crystal, symmetry, method, volume per atom [Å³/atom], observed
gamma'-molybdenum monocarbide, -, r2SCAN meta-GGA, 10, -
TlCu2S2, I4/mmm, r2SCAN meta-GGA, 19, volume 19.09 Å³/atom (diffraction)
Pb2Cs3I2Cl5, #139, r2SCAN+rVV10, 39, -
Hf3ThO8, #1, r2SCAN meta-GGA, 13, -
In2TcZr2Li, #123, DFT (PBEsol), 19, -
ScCl3, P63/mcm, r2SCAN meta-GGA, 29, "ScCl3 (R-3): volume 26.11 Å³/atom (293 K, diffraction)"
Ti3Y2O9, #11, r2SCAN meta-GGA, 12, -
ZrGeTe4, #36, r2SCAN+D4, 30, "volume 29.04 Å³/atom (150 K, diffraction)"
ZnCs2SiTe4, #5, r2SCAN+rVV10, 39, -
VCoO4, #148, r2SCAN+U, 12, -
chalcopyrite-type copper iron diselenide, -, r2SCAN+rVV10, 21, CuFeSe2 (P-42c): volume 21.12 Å³/atom (diffraction)
In3AsSe3, #156, HSE06+D3, 27, -
SrTl, Pm-3m, r2SCAN meta-GGA, 34, volume 32.92 Å³/atom (diffraction)
InBi2NaO6, #146, r2SCAN meta-GGA, 14, -
Zr2HCl2, #12, optB86b-vdW, 18, -
OsSiTe, P2/m, r2SCAN meta-GGA, 19, -
SnCd2K2P, #129, r2SCAN meta-GGA, 29, -
KH2ClF6, #12, HSE06 hybrid DFT, 18, -
Si6B2As4O21, #143, r2SCAN+rVV10, 14, -
AgNaTe6, #221, r2SCAN+rVV10, 29, -
Pd4SiTe, #123, r2SCAN meta-GGA, 18, -
YRbS2, #166, r2SCAN+rVV10, 27, "volume 26.95 Å³/atom (302 K, diffraction)"
TeI3Br, #71, optB86b-vdW, 38, -
ScCa2KO4, #65, r2SCAN+rVV10, 14, -
tetragonal potassium trifluorochromate(II), -, r2SCAN+rVV10, 14, volume 14.69 Å³/atom (diffraction)
TiNi2Te2, #164, DFT (PBE), 22, -
Ga6CdHgAc2, #115, DFT (PBEsol), 22, -
ZrTh2H6, #189, r2SCAN meta-GGA, 11, -
NaSnBr3, R3c, r2SCAN+rVV10, 32, -
CuLiO2, #14, r2SCAN+rVV10, 9, -
BaCaRh2H6, P4/mmm, r2SCAN meta-GGA, 11, -
La2GeSe, #123, r2SCAN+rVV10, 29, -